DFT results

| crystal | symmetry | system | functional | remark | result | experiment |
|---|---|---|---|---|---|---|
| SnGe$_4$Se$_2$Te$_3$ | R3m, no. 160 | point defect $\mathrm{Sb_{Se}}$ (site 1 of 2), 1 in 8 | HSE | - | substitution energy 0.8 eV | - |
| InSn | P-6m2 | Cd substituting for In, 1 in 18 | DFT-LDA | doubtful: it includes the strain energy of another functional's geometry | substitution energy 0.2 eV | - |
| In$_3$GaSb$_2$As$_2$ | Amm2, no. 38 | - | optPBE-vdW | - | energy of mixing from In3GaAs4 and In3GaSb4 in the Amm2 structure 2.281 meV/atom | - |
| intermetallic BaZn$_3$Ga | I4mm, no. 107 | - | PET-MAD-S 1.6 (machine-learned potential) | without LO-TO splitting | highest zone-center phonon 176 cm-1 | - |
| niobium sulfide (Nb$_3$S$_4$) | P$\bar{3}$m1, no. 164 | two-dimensional (2D) nanosheet, 1 layer | r²SCAN+D3(BJ) | - | density of states within about 0.2 eV of the Fermi level 0.257 states/eV per atom | - |
| magnesium beryllium cadmium telluride (MgBeCd$_2$Te$_4$) | P1, no. 1 | point defect $\mathrm{P_{Te}}$ (site 1 of 4), 1 in 16 | MACE-MPA-0 (machine-learned potential) | - | substitution energy 0.8 eV | - |
| intermetallic AgCu$_3$ | P4/mmm, no. 123 | - | EAM (force field) | - | volume 13 Å³/atom | - |
| intermetallic Zr$_5$ZnSn$_3$ | P6$_3$/mcm, no. 193 | - | rVV10 | - | density of states within about 0.4 eV of the Fermi level 0.732 states/eV per atom | - |
| manganese niobium sulfide (MnNb$_2$S$_6$) | C2/m, no. 12 | two-dimensional (2D) nanosheet, 2 layers | r²SCAN | not the ground state | calculated band gap 0.0 eV | - |
| (001) wolframite indium tantalate surface | P2/c, no. 13 | 10.3 Å film | HSEsol | - | calculated band gap 4.3 eV | - |
| Rb2KPdF6 | I4/m | neutral F interstitial, 30-atom cell | r²SCAN-L | - | density of states within about 0.4 eV of the Fermi level 0.405 states/eV per atom | - |
| (110) intermetallic ScTiIrNi surface | F$\bar{4}$3m, no. 216 | 10.9 Å film | HISS+SOC | doubtful: it includes the strain energy of another functional's geometry | surface energy 1.6 J/m2 | - |
| intermetallic Ti$_3$Cr$_5$ | Im$\bar{3}$m, no. 229 | - | PBEsol+SOC | doubtful | magnetic moment 0.3 μB/atom | - |
| gold silver sulfide (AuAg$_2$S$_2$) | I4/mmm, no. 139 | - | HISS | - | density of states within about 0.4 eV of the Fermi level 0.186 states/eV per atom | - |
| (100) intermetallic Au$_2$CuIn surface | I4/mmm, no. 139 | 4.2 Å film | GGA-PBEsol | - | work function 4.4 eV | - |
| La2Sb | I4/mmm | - | r²SCAN | - | lattice constant a 4.655 Å; lattice constant c 18.29 Å; density 6.696 g/cm³; mean distance to the nearest neighbour 3.327 Å; shortest distance between two atoms 3.291 Å | a = 4.629, c = 18.098 Å (diffraction), density = 6.87 g/cm³ (298 K, X-ray density) |
| intermetallic TiIrPt | P6$_3$/mmc, no. 194 | - | GGA-PBEsol | - | bulk modulus 266 GPa | - |
| magnesium tetraboride | Pnma, no. 62 | - | RS-DDH | - | calculated widest gap near the Fermi level 0.740 eV; calculated gap between filled and empty levels 0.740 eV | - |
| NbIr | Pmma | (100) surface, 13.7 Å film | GGA-PBEsol | - | surface energy 2.5 J/m2 | - |
| intermetallic Ta$_2$RuAl$_3$ | P6$_3$/mmc, no. 194 | point defect $\mathrm{Vac_{Ru}}^{0}$, 36-atom cell | MS1 | - | density of states within about 0.4 eV of the Fermi level 0.635 states/eV per atom | - |
| strontium zinc aluminum silicide (SrZn$_2$AlSi) | I4mm, no. 107 | - | r²SCAN | - | density of states within about 0.4 eV of the Fermi level 0.224 states/eV per atom | - |
| (100) Y$_3$CBi surface | P4/mbm, no. 127 | 6.9 Å film | v2-sregTM | - | work function 3.0 eV | - |
| LaSc3Al8 | Cm | Mg substituting for Sc (next to 12 Al, 3 La and 1 Sc), 1 in 9 | r²SCAN | - | substitution energy 1.1 eV | - |
| (110) intermetallic TaPtCuZn surface | F$\bar{4}$3m, no. 216 | 8.7 Å film | r²SCAN+D3(BJ)-ATM+SOC | - | work function 4.6 eV | - |